First-principles data

Calculations on a 2D slab of carbon (C) (No. 166) (3 ML) with PBE+D2 yield a vacuum work function of 4.29 eV. As measured, C (graphene, P63/mmc) has a work function of 4.6 eV (monolayer).

With PBEsol, we obtain for the orthorhombic platinum silicide(100) surface (8.4 Å thick layer) a vacuum work function of 5.01 eV. When PtSi (Pnma) is measured, the work function is 4.97 eV.

With r2SCAN, we obtain for the RuGe(110) surface (No. 221) (8.5 Å thick layer) a vacuum work function of 4.74 eV.

With PW91, we obtain for a film with its surfaces parallel to the (0001) planes of cobalt (Co) (thickness of about 12 Å, with substitution of the outermost Co by Ir) a vacuum work function of 5.43 eV.

With PBE+D3(BJ), we obtain for a 2D slab of MoSeTe (No. 31) (2 ML) (remark: doubtful) a vacuum work function of 4.32 eV.

With PBEsol, we obtain for the Hf4ZnSn(010) surface (No. 12) (5.4 Å thick layer) a vacuum work function of 3.66 eV.

Calculations on the (010) face of iron diantimonide (FeSb2) (No. 58) (9.6 Å thick layer) with r2SCAN (remark: doubtful) yield a vacuum work function of 4.83 eV.

With PBE, we obtain for the W2CoNi(110) surface (No. 47) (10.9 Å thick layer) a vacuum work function of 5.10 eV.

With r2SCAN+SOC, we obtain for a film with its surfaces parallel to the (11-20) planes of ThHg2 (thickness of about 7 Å, with substitution of the outermost Hg by Cd) a vacuum work function of 3.98 eV.

With r2SCAN, we obtain for the (110) surface of Fe3Sn (Fm-3m) (8.4 Å film) a vacuum work function of 4.59 eV.

With r2SCAN, we obtain for the LaPd2In(10-10) surface (No. 194) (8.0 Å thick layer) a vacuum work function of 3.31 eV.

With PBE, we obtain for the (010) surface of HfTiS4 (Pc) (6.0 Å film) a vacuum work function of 5.60 eV.

With PBE, we obtain for the TiW2(100) surface (No. 69) (7.9 Å thick layer) a vacuum work function of 3.99 eV.

Calculations on the MoGeSi(110) surface (No. 107) (6.9 Å thick layer) with PBE yield a vacuum work function of 4.18 eV.

Calculations on a film with its surfaces parallel to the (100) planes of IrCo2Ni (~10 Å thick ({100} of the parent tetragonal lattice)) with r2SCAN yield a vacuum work function of 4.68 eV.

Calculations on a sheet of TiPtSe2Te2 (Cm) (1 layer) with LDA (remark: doubtful) yield a vacuum work function of 4.94 eV.

Calculations on the CrTiHfN3(010) surface (No. 44) (6.5 Å thick layer) with vdW-DF-cx yield a vacuum work function of 3.18 eV.

With PBEsol, we obtain for the hcp lithium(0001) surface (No. 194) (15.0 Å thick layer) a vacuum work function of 3.30 eV. In experiments on Li (bcc, Im-3m), the work function is 2.9 eV (polycrystal, field emission).

Calculations on a 2D slab of GeBi2Te4 (No. 160) (2 ML) with LDA (remark: doubtful) yield a vacuum work function of 4.42 eV.

Calculations on the rutile vanadium dioxide(001) surface (5.7 Å thick layer) with rev-vdW-DF2 yield a vacuum work function of 5.12 eV. As measured, VO2 (P21/c) has a work function of 4.81 eV.

Calculations on a film with its surfaces parallel to the (100) planes of WRuO4 (~10 Å thick ({110} of the parent tetragonal lattice)) with LDA yield a vacuum work function of 5.88 eV.

Calculations on the (10-10) surface of WN (P63mc) (10.1 Å film) with LDA yield a vacuum work function of 5.24 eV. Measurements on WN (phase not stated) find a work function of 5 eV (capacitor top electrode material).

With PBE, we obtain for the Pt2Si3(0001) surface (No. 194) (18.1 Å thick layer) a vacuum work function of 4.33 eV.

Calculations on a 2D slab of FePTe3 (No. 148) (number of layers: 1) with rev-vdW-DF2 (remark: doubtful) yield a vacuum work function of 4.93 eV.